Computed values

As measured, Ca3PN (Pm-3m) has a volume of 21.16 Å³/atom (diffraction). When rhombohedral Ca3PN [R-3c, #167] is calculated with r2SCAN meta-GGA, the volume is 20.8 Å³ per atom.